Calculated properties

Si5C4Ge (R3m, #160)
functional: SCAN
remark: doubtful
average DOS within approximately ±0.2 eV of the Fermi level: 0.097 states/eV per atom

Ga3Ru5 (Cmmm, #65)
functional: GGA-PBE
computed bandgap energy: 0.00 eV

W4S5Se3 (Pm, #6), Pm-type order, 18% pairs of dissimilar atoms
functional: GFN1-xTB (tight binding)
mean atomic volume: 17.7 A^3/atom

Ga2SiO5 (Pnma), -3% biaxial strain in the (010) plane
functional: HSE06@PBE
computed lowest direct band-gap energy E_dir: 5.292 eV

anatase-type ZrO2 (I41/amd), on the lattice of SnO2
functional: PET-OMAD-S+D3(BJ) (machine-learned potential)
remark: without LO-TO splitting
ω_max(Γ): 623 cm^-1
measured: unstrained ZrO2 (monoclinic, P21/c): highest zone-centre phonon 757 cm⁻¹ (highest Raman-active mode, Raman spectroscopy)

VNbTi2O8 (C2/m, #12)
functional: CHGNet 0.3.0 (machine-learned potential)
remark: without LO-TO splitting
ω_max(Γ): 740 cm^-1

Cd2SeTe (R3m, #160), (0001) plane strained biaxially by +3%
functional: GGA-PBEsol
wavenumber of the lowest-lying optical phonon at the Brillouin zone centre (negative if imaginary): 31.03 cm^-1

wurtzite CuCl, (0001) plane strained biaxially by -1.5%
functional: LDA
energy relative to the unstrained structure: 1.648 meV per atom
mean in-plane stress (negative in compression): -0.957 GPa

CsNSe (Amm2, #38)
functional: r²SCAN
remark: without LO-TO splitting
ω_max(Γ): 872 cm^-1

Ga8As7P (P3m1), -1.6% biaxial strain in the (0001) plane
functional: GFN1-xTB (tight binding)
energy relative to the unstrained structure: 5.002 meV per atom
mean in-plane stress (negative in compression): -2.161 GPa

CuAu-ordered AlGaN2
functional: SevenNet-l3i5+D3(BJ) (machine-learned potential)
energy per atom referenced to the Pmn21 structure: 3.72 meV per atom

K2CuSb (Cmcm), +2% biaxial strain in the (001) plane
functional: r²SCAN
CBM effective mass: 0.42 m₀

In8N7P (Cm)
functional: HSE
computed bandgap energy: 0.00 eV

SnZn2GeO6 (R3, #146), +3% strain along [0001], no Poisson relaxation
functional: PBEsol+D3(BJ)
remark: doubtful
direction-averaged hole mass mh (harmonic mean): 2.335 m₀

monoclinic HfO2, (001) plane strained biaxially by +1.2%
functional: GGA-PBEsol
computed bandgap energy: 3.93 eV
measured: unstrained HfO2 (P21/c): band gap 5.9 eV

MoSSe (P-6m2, #187), shear strain of +6.75% between the [1-100] and [0001] directions
functional: GGA-PBE
computed lowest direct band-gap energy E_dir: 0.772 eV